First-principles data

CsCl-type IrGa in Pm-3m / DFT-LDA / cell volume per atom: 13.5 Å^3/atom [expt.: volume = 13.55 Å³/atom (diffraction)]